DFT results

PBE run on Cd2SeTe in R-3m finished: density = 6.838 g/cm³, mean distance to the nearest neighbour = 2.937 Å, lattice constant a = 4.177 Å, lattice constant c = 20.80 Å, mean distance from the Cd site to its 6 nearest neighbours = 2.971 Å
PBE run on 2H-CuScO2 in P63/mmc finished: density = 4.452 g/cm³, mean distance to the nearest neighbour = 1.917 Å, lattice constant a = 3.249 Å, lattice constant c = 11.46 Å, mean distance from the Sc site to its 6 nearest neighbours = 2.136 Å [observed: a = 3.217, c = 11.405 Å (200 K, diffraction)]
PBEsol run on Heusler MnFe2Al in Fm-3m, +1.6% uniaxial strain along [110] (remark: not the ground state) finished: density = 7.254 g/cm³, mean distance to the nearest neighbour = 2.419 Å, shortest distance from Mn to its first shell of neighbours = 2.418 Å, longest distance from Mn to its first shell of neighbours = 2.447 Å, mean transverse strain = -0.340 %
r²SCAN run on Zr3GeSn2 in Cm finished: density = 7.360 g/cm³, mean distance to the nearest neighbour = 2.824 Å, lattice constant a = 10.82 Å, lattice constant b = 4.143 Å, lattice constant c = 5.886 Å, β of the conventional cell = 93.71 °
PBE run on orthorhombic ordered Cd0.2Mg0.8S0.2Se0.8 in No. 44 finished: density = 3.473 g/cm³, mean distance to the nearest neighbour = 2.553 Å, lattice constant a = 4.232 Å, lattice constant b = 21.11 Å, lattice constant c = 5.970 Å, mean distance from the Mg site to its 4 nearest neighbours = 2.576 Å
r²SCAN run on cubic intermetallic Ac2ZnSn in No. 225, (001)-plane biaxial strain: -1% finished: density = 8.228 g/cm³, mean distance to the nearest neighbour = 3.472 Å, shortest distance from Sn to its first shell of neighbours = 3.472 Å, longest distance from Sn to its first shell of neighbours = 3.472 Å, strain normal to the (001) plane = 1.372 %
PBEsol run on orthorhombic ordered Cd0.75Mg0.25S0.5Se0.5 in No. 35 finished: density = 4.678 g/cm³, mean distance to the nearest neighbour = 2.515 Å, lattice constant a = 8.367 Å, lattice constant b = 8.373 Å, lattice constant c = 5.914 Å, mean distance from the Mg site to its 4 nearest neighbours = 2.511 Å
PBEsol run on hexagonal HfCo6SiGe5 in No. 183 finished: density = 9.412 g/cm³, mean distance to the nearest neighbour = 2.413 Å, lattice constant a = 4.952 Å, lattice constant c = 7.672 Å, mean distance from the Hf site to its 20 nearest neighbours = 2.998 Å
PBEsol run on cubic zirconium(III) nitride, (110)-plane biaxial strain: +1.5% finished: density = 7.266 g/cm³, mean distance to the nearest neighbour = 2.282 Å, shortest distance from N to its first shell of neighbours = 2.282 Å, longest distance from N to its first shell of neighbours = 2.310 Å, strain normal to the (110) plane = -1.017 % [observed: unstrained ZrN (fcc, Fm-3m): density = 7.32 g/cm³]
PBE run on NiS in P42/m finished: density = 5.134 g/cm³, mean distance to the nearest neighbour = 2.199 Å, lattice constant a = 6.111 Å, lattice constant c = 6.288 Å, mean distance from the Ni site to its 4 nearest neighbours = 2.219 Å [observed: NiS (phase not stated): density = 5.5 g/cm³ (298 K, hexagonal)]
PBEsol run on PbSi5C5Sn in Cm finished: density = 5.469 g/cm³, mean distance to the nearest neighbour = 1.987 Å, lattice constant a = 12.63 Å, lattice constant b = 3.208 Å, lattice constant c = 8.160 Å, β of the conventional cell = 104.7 °
PBEsol run on tetragonal TaSbO5 in No. 107 finished: density = 4.917 g/cm³, mean distance to the nearest neighbour = 1.898 Å, lattice constant a = 5.287 Å, lattice constant c = 9.249 Å, mean distance from the Sb site to its 5 nearest neighbours = 1.918 Å
PBE+D3(BJ) run on hexagonal MoSbBr in No. 187 finished: density = 7.629 g/cm³, mean distance to the nearest neighbour = 2.717 Å, lattice constant a = 3.239 Å, lattice constant c = 14.26 Å, mean distance from the Sb site to its 3 nearest neighbours = 2.784 Å
PBEsol run on MgCd2HgS4 in P1, P1 order with 67% unlike pairs finished: density = 4.921 g/cm³, mean distance to the nearest neighbour = 2.488 Å, lattice constant a = 7.850 Å, lattice constant b = 8.193 Å, lattice constant c = 9.768 Å
r²SCAN run on trigonal ordered Ge0.25Si0.75O2 in No. 150, ordered P321 structure with 12% unlike-atom pairs finished: density = 2.426 g/cm³, mean distance to the nearest neighbour = 1.633 Å, lattice constant a = 5.079 Å, lattice constant c = 17.46 Å
r2SCAN+D3(BJ) run on InB3N4 in C2/m finished: density = 4.054 g/cm³, mean distance to the nearest neighbour = 1.555 Å, lattice constant a = 28.77 Å, lattice constant b = 2.625 Å, lattice constant c = 4.410 Å, β of the conventional cell = 90.14 °